InAlS$_{3}$(11$\bar{2}$0) slab (R3c), 12.7 Å thick film by HSE06+D3(BJ) -> electron affinity 4.6 eV
CdHgZnTe$_{3}$(100) slab (Imm2), 9.0 Å thick film by HSE06@PBE -> electron affinity 3.7 eV
ordered AlAs$_{0.5}$Sb$_{0.5}$(11$\bar{2}$0) slab (R3m), 10.5 Å thick film by LDA -> electron affinity 4.6 eV
As$_{2}$Se$_{2}$S, 2D slab by WC -> electron affinity 3.8 eV
gallium nitride, slab cut parallel to the (10$\bar{1}$0) plane, ≈8 Å thick, Ga → In substitution at the outermost Ga sites by SCAN -> electron affinity 4.4 eV
ordered InP$_{0.6}$As$_{0.4}$(11$\bar{2}$0) slab (R3m), 6.4 Å thick film by r²SCAN -> electron affinity 4.4 eV
AlN, sheet by PBE -> electron affinity 2.4 eV
Cd2I3Cl, sheet by PBE+D3 -> electron affinity 4.1 eV
germanium(111) slab, H-terminated 10.0 Å slab by PBE -> electron affinity 4.2 eV
In4AlP3As2 (R3m), (11-20) surface, 4.2 Å film by r²SCAN+rVV10 -> electron affinity 3.6 eV
tetragonal hafnia(100) slab, 5.4 Å thick film by PBEsol -> electron affinity 2.1 eV; vs expt.: HfO2 (phase not stated): electron affinity 2.7 eV
α-germanium selenide (Pnma), 2D slab, 1L by RPBE -> electron affinity 3.3 eV; vs expt.: GeSe (Pnma): electron affinity 4.27 eV (ionisation energy less the band gap)